| Formula | Symmetry | System | Theory | Remark | Top optical phonon [cm⁻¹] | lab value |
|---|---|---|---|---|---|---|
| Mg2Ni3Si Laves phase | - | - | PET-OMat-S (machine-learned potential) | without LO-TO splitting | 422 | - |
| pyrite-type SnO2 | Pa-3 | -0.5% uniaxial deformation along [111] | PBEsol | without LO-TO splitting | 633 | unstrained SnO2 (rutile, P42/mnm): highest zone-centre phonon = 779.2 cm⁻¹ (powder, Raman) |
| hexagonal Ga2TeSe | P-6m2 | -1.2% uniaxial deformation along [11-20] | vdW-DF2 | without LO-TO splitting | 258 | - |
| hexagonal Mg3AlB8 | P6/mmm | - | PBEsol | without LO-TO splitting | 872 | - |